| Formula | Space group | Method | Volume [Å³/atom] | expt. |
|---|---|---|---|---|
| full-Heusler HfNi₂Sn | Fm3̄m | HSE | 15 | volume 15.19 Å³/atom (diffraction) |
| Sc4Au3In | C2/m | PET-OMAD-S (machine-learned potential) | 20 | - |
| C4 N1 O1 Zr6 | C2/m | HISS | 13 | - |
| Ga8 S8 Se1 Te3 | Pmm2 | GGA-PBEsol | 25 | - |
| Al2 Mo1 Ti3 | P3̄m1 | r²SCAN+rVV10 | 16 | - |
| Al6 Ge2 Rh6 Si1 | R3̄ | PET-MAD-S 1.6 (machine-learned potential) | 15 | - |
| Ag4 Mg1 Ni1 Pd3 | Imm2 | EAM (force field) | 16 | - |
| Co1 Ir3 | I4/mmm | PET-OMat-S (machine-learned potential) | 14 | - |
| C1 Se2 Y4 | Cmmm | r²SCAN | 25 | - |
| strontium zinc oxide | P3₁21 | rigid-ion Morse (force field) | 15 | SrZnO2 (Pnma): volume 13.90 Å³/atom (diffraction) |
| Co3 Fe1 Ni6 Pt2 | Immm | GGA-PBEsol | 11 | - |
| Al3 In5 Pt6 Si1 | R3 | r²SCAN | 18 | - |
| Cu2 S2 Si1 Te2 Zn1 | Fmm2 | r²SCAN | 22 | - |
| Br1 Cs2 F2 I3 | I4mm | PET-MAD-S 1.6 (machine-learned potential) | 38 | - |
| Cd2 Mg1 Y2 Zn2 | C2/m | r²SCAN+D3(BJ)-ATM | 22 | - |
| Cr1 Mo1 Ni12 Pt2 | Cmmm | r²SCAN | 12 | - |
| Mg1 Te2 Zn1 | I4̄2d | PET-OMat-S (machine-learned potential) | 32 | - |
| Ni1 Ru4 Zr5 | P4/mmm | r²SCAN | 17 | - |
| Sb2 Se1 Te1 Ti2 | Imm2 | r²SCAN | 22 | - |
| C1 Hf3 N2 Nb1 | Imm2 | GGA-PBEsol | 13 | - |
| Hf2 O1 Zr1 | Pnna | r²SCAN | 17 | - |
| Sr1 Zn3 | Pmmn | PET-OMAD-S (machine-learned potential) | 21 | - |
| TaRu3 | R-3m | r²SCAN+SOC | 15 | - |
| Al2 Nb1 Pt3 | P4/mmm | r²SCAN+SOC | 15 | - |